DFT results

crystal	space group	case	functional	remark	volume [Å³/atom]	lab value
Al	-	ε_[111] = -2.4%, uniaxial	PBEsol+D3	doubtful: the k-mesh, or the interpolation on it, may be too coarse	15.7	unstrained Al (Fm-3m): volume 16.41 Å³/atom (diffraction)
orthorhombic As3CsHg2Mg2	Pmmm, #47	-	r2SCAN	-	27.4	-
LaRhSn3	I4mm	-	rMS-RPBEl	-	25.0	-
orthorhombic Ga3In2P3Se3	Pmm2, #25	-	HISS	-	24.0	-
cubic CoInPtSc	F-43m, #216	-	PBEsol	-	16.0	-
Sr4CdAg3In4	Pm	-	PBEsol	-	26.9	-
hexagonal ReRu2	P63/mmc, #194	-	PET-OMat-S (machine-learned potential)	-	14.2	-
CsAlC2O6	R-3	-	SevenNet-0 (machine-learned potential)	-	13.8	-
orthorhombic CaF2	Pnnm, #58	-	PET-MAD-S 1.6 (machine-learned potential)	-	15.9	CaF2 (Fm-3m): volume 13.59 Å³/atom (diffraction)
monoclinic AgPd4	C2/m, #12	-	GAM	-	16.6	-
rhombohedral HgMg2O5Zn2	R3m, #160	-	HSE06	-	12.8	-
In4Se3S2	C2/m	-	LDA	-	23.6	-